## Mn3GaN in Pm-3m, no spin
PBEsol results
volume: 10 A^3/atom
measured: Mn3GaN (Pm-3m): volume = 11.85 Å³/atom (diffraction)

## hexagonal Pd2Si, at 2.5 GPa
rev-vdW-DF2 results
volume: 14 A^3/atom
measured: Pd2Si (P-62m) at ambient pressure: volume = 13.94 Å³/atom (diffraction)

## KBiHf2O6 in I-42m
PBEsol results
CBM effective mass: 0.45 m_e

## CsKSn2Cl6 in P4/mmm
PBEsol results
calculated band gap: 0.5 eV

## YAlO3 in Pnma
r2SCAN results
volume: 10 A^3/atom
measured: YAlO3 (P63/mmc): volume = 12.34 Å³/atom (diffraction)

## AgNiAsCl in R3m, at 10 GPa
PBEsol results
ΔV/V: -10.65 %

## InNbC2 in P63mc
PET-OMAD-S (machine-learned potential) results
G_VRH: 40.74 GPa
aggregate Young's modulus Y (VRH): 111.6 GPa
C11: 221.7 GPa
C12: 139.6 GPa
C13: 106.2 GPa
C33: 169.4 GPa

## Ga5AlAs6 in P3m1, -1.6% uniaxial strain along [1-100]
PBE results
average transverse strain: 0.380 %